According to DFT-PBEsol, TaC2 (P6/mmm) (at the lattice parameters of TaB2) (remark: without LO-TO splitting) has a highest-frequency Γ mode without LO–TO splitting of 433 1/cm. At the PW91 level, Pt3Zn (Pm-3m) (at the lattice parameters of Pt3Sn) shows a density of states within about 0.2 eV of the Fermi energy of 0.992 states/eV per atom and a mean Fermi velocity ⟨v_F⟩ of 3.982 10⁵ m/s. At the DFT-PBEsol level, hexagonal close-packed Zr ((0001) in-plane biaxial strain of +2%, no out-of-plane cell relaxation) shows a mean NN distance of 3.174 Å, a smallest first-neighbour distance of zirconium of 3.174 Å and a maximum distance from Zr to its first-shell neighbors of 3.245 Å. According to DFT-r2SCAN, TaNbC2 (P4/mmm) has a calculated bandgap energy of 0.00 eV. At the MACE-MPA-0 (machine-learned potential) level, MgRu2 (Fd-3m) shows an average volume per atom of 16.0 Å^3/atom. According to DFT-PBEsol, BaAgAs (P63/mmc) (remark: without LO-TO splitting) has a highest-frequency Γ mode without LO–TO splitting of 167 1/cm. According to DFT-PBEsol, BaSi (Cmcm) (remark: doubtful) has a resistivity ρ at 300 K of 61.8 uOhm cm. At the PBEsol+D3 level, cristobalite-type BPO4 shows a CBM effective mass of 1.58 m_e. According to DFT-r2SCAN, B2 RuAl (Pm-3m) (external pressure of 5 GPa) has an average volume per atom of 13.0 Å^3/atom. Measurements on RuAl (Pm-3m) at ambient pressure find a volume of 13.39 Å³/atom (diffraction). At the DFT-PBE level, Hg2S (Pn-3m) shows an average volume per atom of 37.9 Å^3/atom. According to HSE06@PBE, ordered NaInSe0.5S1.5 (Cm) has a calculated bandgap energy of 2.28 eV. In the lab, NaInSe0.5S1.5 (alloy, R-3m) shows a band gap of 2.89 eV (optical reflectance). At the DFT-r2SCAN level, MoW2 (Immm) shows a density of states within about 0.2 eV of the Fermi energy of 0.678 states/eV per atom and a mean Fermi velocity ⟨v_F⟩ of 7.032 10⁵ m/s. According to DFT-PBEsol, ordered Sc0.25Ga0.25Al0.5N (P-42m) ((001) in-plane biaxial strain of +3.6%, no out-of-plane cell relaxation) has an energy relative to the unstrained structure of 32.77 meV/atom and an average in-plane stress (tensile positive) of 12.04 GPa. At the DFT-PBE level, Na2HgO2 (I4/mmm) (remark: doubtful) shows a hole effective mass m_h* harmonically averaged over directions of 1.928 m_e. At the DFT-PBE level, δ-WN (P-6m2) (on the lattice of WC) shows a density of states within about 0.2 eV of the Fermi energy of 0.512 states/eV per atom, a mean Fermi velocity ⟨v_F⟩ of 6.909 10⁵ m/s, a polarization-averaged intraband plasma energy of 7.950 eV, a Drude ħω_p (ab-plane component) of 7.598 eV, a Drude plasma frequency for light polarized along c of 8.610 eV and a (ρλ)_avg over directions of 5.570 10⁻¹⁶ Ω m². At the DFT-PBEsol level, MgBe2N2 (P-3m1) (external pressure of 1.5 GPa) shows a relative volume variation of -0.768 %.